Simulation summary

At the HSE06, as a correction to r²SCAN+rVV10 level, the (0001) rhombohedral Na2Co(CO3)2 surface (space group R-3) shows an ionisation energy by HSE06 of 4.99 eV and an electron affinity by HSE06 at the most stable face of 0.29 eV.
According to HSE06, as a correction to r²SCAN+rVV10, the (100) defect chalcopyrite CdAl2Te4 surface (space group I-4) (remark: about 0.4 eV less on a face of like energy) has an ionisation energy by HSE06 of 6.39 eV and an electron affinity by HSE06 at the most stable face of 3.93 eV.
According to HSE06, as a correction to r²SCAN+rVV10, the (210) surface of Hg4BeSe5 (space group I-4) has an ionisation energy by HSE06 of 5.86 eV and an electron affinity by HSE06 of 5.25 eV.
At the HSE06, as a correction to r²SCAN+rVV10 level, the (010) surface of DyMg4O(BO3)3 (space group Cm) (remark: from the mean of two faces 1.0 eV apart; a learned potential puts a cut that couldn't be used 0.33 J/m² lower; the crystal distorts in a learned potential; 4f levels left out) shows an ionisation energy by HSE06 of 7.92 eV and an electron affinity by HSE06 of 1.94 eV.
At the HSE06, as a correction to r²SCAN+U+rVV10 level, the (0001) face of chalcophanite (ZnMn3O7·3H2O) shows an ionisation energy by HSE06 of 7.02 eV and an electron affinity by HSE06 at the most stable face of 3.38 eV.
At the HSE06, as a correction to r²SCAN+rVV10 level, the (011) orthorhombic BaTeS3 surface (space group Pnma) (remark: about 0.6 eV more on a face of like energy) shows an ionisation energy by HSE06 of 5.27 eV and an electron affinity by HSE06 at the most stable face of 2.59 eV.
According to HSE06, as a correction to r²SCAN+rVV10, the (110) cubic SrTiO3 surface has an ionisation energy by HSE06 of 7.13 eV and an electron affinity by HSE06 of 3.77 eV. In the lab, SrTiO3 (cubic perovskite, Pm-3m) shows an ionisation energy of 7.5 eV ((001) face, photoelectron spectroscopy). In the lab, SrTiO3 (perovskite, Pm-3m) shows an electron affinity of 4.1 eV.
According to HSE06, as a correction to r²SCAN+rVV10, the (010) monoclinic CuInTeS surface (space group Cc) has an ionisation energy by HSE06 of 5.40 eV and an electron affinity by HSE06 at the most stable face of 4.14 eV.
At the HSE06, as a correction to r²SCAN+rVV10 level, the (0001) trigonal TlPt2S3 surface (space group P-3m1) shows an ionisation energy by HSE06 of 4.92 eV and an electron affinity by HSE06 of 3.70 eV.
At the HSE06, as a correction to r²SCAN+rVV10 level, the (010) beta-Li2BeSiO4 surface (atoms: as cut, against: water) shows an ionisation energy by HSE06 of 7.47 eV and an electron affinity by HSE06 of -0.61 eV.
At the HSE06, as a correction to r²SCAN+rVV10 level, the (100) surface of YZnAsO (space group P4/nmm) (against: water) shows an ionisation energy by HSE06 of 4.22 eV and an electron affinity by HSE06 of 2.37 eV.
At the HSE06, as a correction to r²SCAN+rVV10 level, the (110) tetragonal Ag2BeSiS4 surface (space group I-4) (remark: a learned potential puts a cut that couldn't be used 0.07 J/m² lower) shows an ionisation energy by HSE06 of 6.45 eV and an electron affinity by HSE06 of 3.02 eV.
At the HSE06, as a correction to r²SCAN+rVV10 level, the (0001) rhombohedral InGeSe surface (space group R-3m) shows an ionisation energy by HSE06 of 5.40 eV and an electron affinity by HSE06 of 4.65 eV.
According to HSE06, as a correction to r²SCAN+rVV10, the (010) surface of Te2SeO7 (space group Pmn21) has an ionisation energy by HSE06 of 8.96 eV and an electron affinity by HSE06 at the most stable face of 4.36 eV.
According to HSE06, as a correction to r²SCAN+rVV10, the (100) defect chalcopyrite HgGa2Se4 surface (space group I-4) has an ionisation energy by HSE06 of 6.74 eV and an electron affinity by HSE06 of 4.84 eV.
According to HSE06, as a correction to r²SCAN+rVV10, the (11-4) monoclinic HgGa4As4S surface (space group Cm) has an ionisation energy by HSE06 of 5.42 eV and an electron affinity by HSE06 at the most stable face of 4.09 eV.
At the HSE06, as a correction to r²SCAN+rVV10 level, the (10-11) trigonal SrZn2As2 surface (space group P-3m1) (against: InP) shows an ionisation energy by HSE06 of 3.87 eV and an electron affinity by HSE06 of 2.69 eV.
At the HSE06, as a correction to r²SCAN+rVV10 level, the (100) beta-NaGaO2 surface shows an ionisation energy by HSE06 of 7.19 eV and an electron affinity by HSE06 at the most stable face of 2.50 eV.